At the optB88-vdW level, Na2Hg2TeSe (C2/m) (remark: doubtful: it includes the strain energy of another functional's geometry) shows an E_form of -0.52 eV atom⁻¹. At the PBEsol level, Rb2TiBrCl5 (I4mm) shows an E_form of -1.85 eV atom⁻¹. According to PET-OMat-S (machine-learned potential), Mg2SSe (P-4m2) has a lattice thermal conductivity at 300 K, averaged over x, y and z of 16.41 W/m-K, a κ_lat ⊥ c at 300 K of 17.60 W/m-K, a κ_ph ∥ c at 300 K of 14.02 W/m-K and an average κ_L at 300 K (isotopically pure) of 17.36 W/m-K. At the LDA level, HfSn2S5Se (P3m1) shows a m_e* of 0.46 m_e. At the HSE12s level, Ti3SnO8 (Immm) shows an atomic volume of 10.6 A^3/atom. At the LDA level, Ca2Os2Ge2C (C2/m) (+2.4% shear strain between [010] and [001]) shows a density of states within about 0.2 eV of the Fermi energy of 0.347 states/eV per atom. According to r2SCAN, Mo2RuNi (Cmmm) has an electron-phonon coupling constant λ of 0.468 and an electron mean free path (EMFP) at 300 K of 6.885 nm. At the WC level, hexagonal close-packed Ti (+1.5% biaxial strain in the (10-10) plane) shows an atomic volume of 17.0 A^3/atom. Measurements on unstrained Ti (P63/mmc) find a volume of 17.66 Å³/atom (diffraction). According to r2SCAN, NbCo2B4 (Immm) has a resistivity ρ at 300 K of 7.9 μΩ cm. At the PBEsol level, In2AlAs2Sb (I-4m2) (remark: without LO-TO splitting) shows an ω_max(Γ) of 323 cm⁻¹. According to HSE06, Pb5CdSe3Te3 (P3m1) has a lowest ω_opt(Γ) (< 0 if imaginary) of 18.37 cm⁻¹. At the OFR2 level, W2Ta (Cmmm) shows a density of states within about 0.2 eV of the Fermi energy of 0.433 states/eV per atom. According to PET-MAD-S 1.6 (machine-learned potential), Ir5Pt (Cmmm) (+1% biaxial strain in the (001) plane) has a lowest ω_opt(Γ) (< 0 if imaginary) of 87.64 cm⁻¹. According to PBEsol, VRuCuAu (Pmmm) (remark: without LO-TO splitting) has an ω_max(Γ) of 241 cm⁻¹. According to LDA (VWN), Y3Zn2In (P4/mmm) has a density of states within about 0.4 eV of the Fermi energy of 0.791 states/eV per atom. At the PBEsol level, InGa5As6 (P31m) shows a lowest ω_opt(Γ) (< 0 if imaginary) of 49.92 cm⁻¹, a lattice thermal conductivity at 300 K, averaged over x, y and z of 18.37 W/m-K, a κ_lat ⊥ c at 300 K of 17.92 W/m-K, a κ_ph ∥ c at 300 K of 19.28 W/m-K and an average κ_L at 300 K (isotopically pure) of 18.51 W/m-K. At the PBEsol+DMFT level, V2O (P-3m1) shows a largest screened d-shell local moment in the paramagnetic phase of 0.291 Bohr magnetons, a max. instantaneous d moment of 1.866 Bohr magnetons and a quasiparticle mass renormalization of 1.485. At the PBEsol level, Mg2Ru2O8ClF (Cm) (remark: doubtful: the cell and its end members may not have kept one structure) shows a ΔE_mix vs. C2/m MgRuO4F and C2/m MgRuO4Cl of 1.564 meV atom⁻¹. At the DD-RSH-CAM level, InAlTe3 (P2_1/m) (+3.6% shear strain between [010] and [001]) shows a calculated band-gap energy of 1.36 eV. At the r2SCAN level, 4H-SiC (+3% shear strain between [0001] and [1-100]) (remark: without LO-TO splitting) shows an ω_max(Γ) of 929 cm⁻¹. In experiments on unstrained SiC (3-layer polytype, F-43m), the highest zone-centre phonon is 795 cm⁻¹ (Raman). At the PET-OMAD-S (machine-learned potential) level, GaAl3PSb3 (Pm) shows an atomic volume of 26.5 A^3/atom. According to HSE06, Ag2Se (Pnma) (remark: doubtful) has a calculated band-gap energy of 0.31 eV. Experiment gives Ag2Se (P212121) a band gap of 0.2 eV (polycrystal). At the r2SCAN level, Li2TlBiI4Br2 (P1) shows a calculated band-gap energy of 2.81 eV. According to HSE06, Rb2LuGaBrCl5 (P1) has a polycrystalline shear wave velocity of 1.243 km s⁻¹ and a θ_D from the mean sound velocity of 129.6 K. At the r2SCAN+rVV10 level, Cu3Sn2Pb (R32) shows a calculated band-gap energy of 0.00 eV. At the r2SCAN level, ZrNbV4 (F-43m) (+1% uniaxial strain along [111]) shows a calculated band-gap energy of 0.00 eV. According to OFR2, RuAl5 (P-3m1) has an atomic volume of 15.3 A^3/atom. At the r2SCAN level, PtAg3 (Pm-3m) shows a density of states within about 0.4 eV of the Fermi energy of 0.272 states/eV per atom. According to HSE06, EuLaZn3In (P3m1) has a calculated band-gap energy of 0.00 eV. At the r2SCAN level, monoclinic Cu2SiS3 (Cc) (+3% biaxial strain in the (001) plane) shows a lowest ω_opt(Γ) (< 0 if imaginary) of 61.37 cm⁻¹, a direction-averaged optical dielectric constant of 7.760 and a directionally averaged long-wavelength refractive index of 2.786. At the PBEsol+DMFT level, NiLi3 (P4/mmm) shows a largest screened d-shell local moment in the paramagnetic phase of 0.208 Bohr magnetons, a max. instantaneous d moment of 0.939 Bohr magnetons and a quasiparticle mass renormalization of 1.541. According to optB86b-vdW, Mg3Ti4Al (P4/mmm) has a density of states within about 0.2 eV of the Fermi energy of 0.896 states/eV per atom.